When ZrGeSb [P4/nmm] (applied [100]–[001] shear of +4.5%) is calculated with PBEsol, the calculated band gap Eg is 0.0 eV.
We ran revPBE on Sc2PBr3 [P4/mmm] and found that its DOS within ~0.2 eV of EF is 0.367 states/eV per atom.
We ran LDA on Sb4Se3S3 [Pmn21] (-1.6% biaxial strain in the (010) plane) (remark: doubtful: the k-points may have missed a band edge, or a crossing of bands) and found that its CBM effective mass is 0.38 m_0.
We ran MACE-MPA-0 (machine-learned potential) on LiLaSb2O7 [I-4m2] and found that its incompressibility is 66 GPa.
When ScYN2 [P4/mmm] is calculated with PET-OMat-S (machine-learned potential), the incompressibility is 170 GPa.
We ran PBE on Sr3PBi [P-6m2] and found that its a is 5.119 angstrom, its c-axis lattice parameter is 9.573 angstrom, its density is 3.844 g/cc and its mean nearest-neighbour distance is 3.072 angstrom.
We ran PBE on TiZr2TaSi4 [Pmmm] and found that its cell volume per atom is 17 Å³ per atom.
When Au2BiGaO4 [P-3m1] is calculated with r2SCAN, the CBM effective mass is 0.46 m_0.
When CuPt-ordered In2PAs [R3m] (-0.5% uniaxial strain along [0001]) is calculated with GFN1-xTB (tight binding) (remark: without LO-TO splitting), the top zone-centre optical mode is 327 cm⁻¹.
We ran MACE-MPA-0 (machine-learned potential) on NdGdV2O6 [P4/mmm] and found that its GH is 45.09 GPa, its VRH-averaged elastic modulus E is 125.2 GPa, its stiffness matrix element C11 is 281.6 GPa, its stiffness matrix element C12 is 141.3 GPa, its stiffness matrix element C13 is 137.9 GPa and its stiffness matrix element C33 is 284.2 GPa.
We ran PBE on Na3Cu5O4 [Cm] (biaxial ε∥ = -0.8%, (001) plane) and found that its cell volume per atom is 14 Å³ per atom.
When AuAg8In2Sb [Amm2] ((001) biaxial strain, ε∥ = +1.6%, ε⊥ = 0) is calculated with PBE, the DOS within ~0.4 eV of EF is 0.319 states/eV per atom, the strain-induced change in total energy is 4.769 meV/atom and the direction-averaged in-plane stress σip (positive for tension) is 2.374 GPa.
When LiBr (lithium bromide) [P63/mmc] is calculated with PBE, the cell volume per atom is 21 Å³ per atom. Experiment gives LiBr (Fm-3m) a volume of 20.81 Å³/atom (diffraction).
When CaCu5-type LaNi5 [P6/mmm] (+1% biaxial strain in the (0001) plane) is calculated with PBEsol, the cell volume per atom is 14 Å³ per atom. In experiments on unstrained LaNi5 (P6/mmm), the volume is 14.46 Å³/atom (diffraction).
When AgTaO3 (silver tantalate) [R-3c] is calculated with PBEsol, the average ε∞ is 6.995 and the n_avg (long-wavelength limit, mean over directions) is 2.645.
When cubic perovskite potassium trifluoronickelate [Pm-3m] is calculated with r2SCAN (remark: not the ground state; without LO-TO splitting), the top zone-centre optical mode is 444 cm⁻¹. Measurements on it find a highest zone-centre phonon of 446 cm⁻¹ (cubic perovskite, infrared-active stretching mode, infrared spectroscopy).
When alpha-quartz silicon(IV) oxide [P3221] is calculated with BKS (force field), the ΔE (vs. Fddd phase) is -28.54 meV/atom.
We ran rev-vdW-DF2 on V2Se2Te [R3m] and found that its cell volume per atom is 21 Å³ per atom.
When double perovskite Nd2NiRuO6 is calculated with PBE+U, the cell volume per atom is 12 Å³ per atom.
When NaCr2O4 [Imma] is calculated with PBEsol (remark: not the ground state), the density is 4.222 g/cc, the mean nearest-neighbour distance is 1.976 angstrom, the a is 6.019 angstrom, the lattice parameter b is 6.020 angstrom, the c-axis lattice parameter is 8.292 angstrom and the average distance from the Cr site to its 6 nearest neighbors is 1.956 angstrom.
We ran r2SCAN on a sheet of ZrPtS2Se2 (biaxial in-plane strain ε = +0.8%) (remark: doubtful) and found that its ionisation energy is 6.2 eV.
When Li2InBi [Fm-3m] (pressurized to 2 GPa) is calculated with PBEsol, the incompressibility is 45 GPa.
When CdIn2Se4 (cadmium indium selenide) [I-42m] (biaxial ε∥ = -1.2%, (001) plane) is calculated with PBEsol, the cell volume per atom is 28 Å³ per atom.
We ran rigid-ion Morse (force field) on c-zirconium(IV) oxide (pressurized to 3 GPa) and found that its lowest q = 0 optical phonon frequency ν_opt (minus sign if imaginary) is 448.7 cm⁻¹.